Computed values

Within r²SCAN, Ca4Co3O10 (#14) is found to have a cell volume per atom of 11 Å^3/atom.

TmNbO4 (C2/c) was studied in r²SCAN, where its cell volume per atom equals 12 Å^3/atom.

SrBi2Te4 (#166) was studied in HSE, where its cell volume per atom equals 37 Å^3/atom.

LaScSi (#139) was studied in GGA-PBEsol, where its cell volume per atom equals 24 Å^3/atom.

Within r²SCAN, Ti2Ta3W (P-1) is found to have a cell volume per atom of 17 Å^3/atom.

Within r2SCAN+rVV10, CaCd2Se2S (Cmc21) is found to have a cell volume per atom of 29 Å^3/atom.

Within r2SCAN+rVV10, Y6CoBi2 (Imm2) is found to have a cell volume per atom of 28 Å^3/atom.

RhSbS (P213) was studied in HSE, where its cell volume per atom equals 18 Å^3/atom.

Cu3GeS4 (#121) was studied in r2SCAN+rVV10, where its cell volume per atom equals 18 Å^3/atom. As measured, Cu3GeS4 (C2/c) has a volume of 28.57 Å³/atom (296 K, diffraction).

Ba2Fe2O7 (R3m) was studied in r²SCAN, where its cell volume per atom equals 16 Å^3/atom.

Within r2SCAN+rVV10, Hg4Se3S (#115) is found to have a cell volume per atom of 28 Å^3/atom.

Within r2SCAN+U, σ-Ni2P2O7 (#14) is found to have a cell volume per atom of 10 Å^3/atom. In experiments on Ni2P2O7 (P21/c), the volume is 10.68 Å³/atom (diffraction).